MoGeSi (Cmmm), uniaxial strain ε = -2.4% along [001] by PBE => cell parameter a 4.651 Å, b-axis length 8.116 Å, cell length c 4.525 Å, ρ$_{calc}$ 7.648 g/cc, average nearest-neighbor distance 2.619 Å, shortest Si–neighbor distance in the first coordination shell 2.604 Å
HfSi2O6 (C222), +2.4% shear strain between [100] and [001] by HSE06@PBE => computed bandgap energy 6.7 eV
β-quartz silica, (0001) plane strained biaxially by -1.6% by HSE06@PBE => computed direct gap E$_{g}$,dir 7.572 eV; vs measured: unstrained SiO2 (P42/mnm): optical gap = 8.75 eV (single crystal, 290 K, optical absorption threshold)
WSSe (R3m) by rVV10 => ΔE$_{f}$ -0.7 eV/atom
TaCd$_{3}$ (Pm-3m) by PET-OMat-S (machine-learned potential) => ΔE$_{f}$ 0.3 eV/atom
Ba$_{3}$ZnP$_{2}$S (P4/mmm) by PET-MAD-S 1.6 (machine-learned potential) => ΔE$_{f}$ -1.5 eV/atom
Ga$_{2}$AlN$_{3}$ (P6$_{3}$mc), (10-10) plane strained biaxially by -3% by MACE-MPA-0 (machine-learned potential) => total energy per atom referenced to zero strain 23.05 meV atom⁻¹, average in-plane stress (σ$_{xx}$ + σ$_{yy}$)/2 (tensile > 0) -11.06 GPa
Y$_{2}$O$_{3}$ (yttria) (P2$_{1}$/m) by r2SCAN => ΔE$_{f}$ -3.9 eV/atom; vs measured: Y2O3 (Ia-3): formation enthalpy = -3.9523 eV/atom
ScGaAl2N4 (Pm) by PBE (remark: doubtful) => directionally averaged hole effective mass (harmonic mean) 1.550 m0
L12 Pt$_{3}$Ga by r2SCAN => atomic volume 15 Å3/atom; vs measured: Pt3Ga (P4/mbm): volume = 14.76 Å³/atom (diffraction)
Al3As2Sb (P3m1), +0.5% biaxial strain in the (10-10) plane by r2SCAN => lowest optical phonon frequency at Γ (imaginary shown as negative) 57.76 1/cm
PbMgS$_{2}$ (R3m) by PET-MAD-S 1.6 (machine-learned potential) (remark: without LO-TO splitting) => highest optical phonon frequency at Γ 347 1/cm
CdZnS2 (P-4m2) by r2SCAN => CBM effective mass 0.17 m0
CaTaB$_{4}$C$_{4}$ (P4/m) by MS2 => electronic density of states near the Fermi level (within about 0.2 eV) 0.145 states/eV per atom
AlB$_{7}$N$_{8}$ (P-6m2) by PET-OMAD-S (machine-learned potential) (remark: doubtful: it includes the strain energy of another functional's geometry) => ΔE$_{f}$ -0.9 eV/atom
InGe$_{2}$SbS$_{5}$, 2D sheet by r2SCAN => average nearest-neighbor distance 2.645 Å, vertical height h between the lowest and highest atoms 12.44 Å, cell parameter a 3.842 Å, mean distance between the indium site and the 6 closest atoms 2.687 Å
Al$_{2}$O$_{3}$ (aluminum oxide) (Pna2$_{1}$), (010) plane strained biaxially by +1.2% by PET-OMat-S (machine-learned potential) => atomic volume 9 Å3/atom; vs measured: unstrained Al2O3 (Pna21): volume = 9.03 Å³/atom (diffraction)
Cs$_{2}$HgSe$_{2}$ (Pbam) by PBE => CBM effective mass 0.41 m0
vacancy-ordered double perovskite Rb2SnBr6 (Fm-3m), on the lattice of Cs2SnBr6 by PBEsol (remark: without LO-TO splitting) => highest optical phonon frequency at Γ 206 1/cm
CoNi (R-3m) by BLYP => electronic density of states near the Fermi level (within about 0.4 eV) 1.158 states/eV per atom, spin polarisation near the Fermi level -67.14 %, highest spin magnetic moment among all atomic sites 1.576 Bohr magnetons; vs measured: CoNi (Fm-3m): ordered moment = 1.8 μB (for Co, neutron diffraction)
Li3RuCo2O6 (C2/m) by r2SCAN => total magnetic moment per atom 0.0 μ_B/atom
ordered In$_{0.875}$Ga$_{0.125}$As$_{0.125}$Sb$_{0.875}$ (R3m), uniaxial strain ε = -2.4% along [0001] by PBE => computed bandgap energy 0.0 eV
B1 magnesium sulfide, under an applied pressure of 5 GPa by PBE => mean electronic dielectric constant ε$_{∞}$ 5.378, orientationally averaged refractive index in the long-wavelength limit 2.319, extraordinary minus ordinary refractive index 0.000; vs measured: MgS (Fm-3m) at ambient pressure: refractive index = 2.268 (at 589 nm, 298 K); MgS (rock-salt, Fm-3m) at ambient pressure: electronic permittivity = 5.11
C15 ZrW$_{2}$, uniaxial strain ε = +1.2% along [111] by PW91 => atomic volume 19 Å3/atom; vs measured: unstrained ZrW2 (Fd-3m): volume = 18.51 Å³/atom (diffraction)
LaFeS$_{3}$ (R3m), under an applied pressure of 6 GPa by MACE-MPA-0 (machine-learned potential) => atomic volume 19 Å3/atom
BiSbS$_{3}$, 2D sheet, strained +0.8% along both in-plane axes by PBEsol (remark: doubtful) => electron affinity (EA) 5.4 eV
VN (vanadium nitride) (P4/nmm), under an applied pressure of 8 GPa by PBE => atomic volume 9 Å3/atom; vs measured: VN (Fm-3m) at ambient pressure: volume = 8.82 Å³/atom (293 K, diffraction)
Li$_{2}$Au (I4/mcm) by r2SCAN => ΔE$_{f}$ -0.4 eV/atom
Nb2W3 (Fmmm), -1.5% biaxial strain in the (001) plane by PET-MAD-S 1.6 (machine-learned potential) => total energy per atom referenced to zero strain 7.836 meV atom⁻¹, average in-plane stress (σ$_{xx}$ + σ$_{yy}$)/2 (tensile > 0) -5.171 GPa
ordered CdS$_{0.5}$Se$_{0.5}$ (R-3m) by SevenNet-0 (machine-learned potential) => K$_{0}$ 66 GPa
Ba2BiTaO6 (P4/mmm) by PBEsol => electronic density of states near the Fermi level (within about 0.2 eV) 0.105 states/eV per atom
Nb$_{3}$N$_{5}$ (Cmcm), uniaxial strain ε = +2.4% along [100] by PBE => maximum distance from N to its first-shell neighbors 2.298 Å, mean transverse strain ε$_{trans}$ -0.845 %